Computed values

With PBE0@PBE, we obtain for SnMgSeTe (P3m1) (on the lattice of PbMgSeTe) a calculated E$_{g}$^dir of 2.562 eV.
With PBEsol, we obtain for AuCu$_{2}$Sn (Ama2) a cell volume per atom of 15.7 Å3/atom.
Calculations on rock-salt vanadium nitride (Fm$\bar{3}$m) with PBE yield a calculated energy gap of 0.00 eV. As measured, it has a band gap of 0 eV (NaCl type, a metal, no gap).
Calculations on CsMnSb (P4/nmm) with HSE06 yield a calculated E$_{g}$^dir of 1.493 eV and a largest single-site spin moment (m$_{max}$) of 4.301 μ_B. In the lab, it shows an ordered moment of 4.31 μB (powder, for Mn, 10 K, neutron diffraction).
Calculations on NbReS$_{2}$Se$_{2}$ (P$\bar{6}$m2) (ε_[1$\bar{1}$00] = -1%, uniaxial) with r²SCAN+D3(BJ) yield a unit-cell edge length a of 3.330 angstrom, a unit-cell parameter c of 12.29 angstrom, a volumetric mass density of 6.992 g/cc, an average distance from each atom to its closest neighbor of 2.483 angstrom, a d$_{min}$(Re–first shell) of 2.399 angstrom and a longest Re–neighbour distance in the first coordination sphere of 2.406 angstrom.
Calculations on InGa3O6 (R3) (-1.5% biaxial strain in the (0001) plane) with WC (remark: doubtful) yield a hole effective mass m$_{h}$* harmonically averaged over directions of 1.357 m_0.
Calculations on MgCd$_{2}$SSe$_{2}$ (Imm2) with HSE03 yield a calculated E$_{g}$^dir of 1.965 eV.
Calculations on CsCl-type MnRh with PBEsol yield a cell volume per atom of 13.3 Å3/atom. Experimentally, MnRh (Pm-3m) has a volume of 14.10 Å³/atom (diffraction).
Calculations on L12 NbIr$_{3}$ with PBEsol yield an elastic stiffness constant C$_{44}$ of 270.4 GPa, a Poisson's ratio (Voigt–Reuss–Hill average) of 0.236, a longitudinal sound velocity v$_{l}$ (polycrystalline) of 5.837 km/s, a transverse sound velocity v$_{t}$ of the polycrystalline aggregate of 3.432 km/s and a θ$_{D}$ from elastic constants of 463.1 K.
With rigid-ion Morse (force field), we obtain for CoAl2O4 (Fd-3m) (+1.2% biaxial strain in the (001) plane) a cell volume per atom of 9.4 Å3/atom.
Calculations on stannite Cu$_{2}$CdSiTe$_{4}$ (I$\bar{4}$2m) with PET-OMAD-S (machine-learned potential) yield a cell volume per atom of 27.5 Å3/atom.
Calculations on KYO$_{2}$ (R$\bar{3}$m) with PBE yield a low-frequency dielectric constant of 15.3.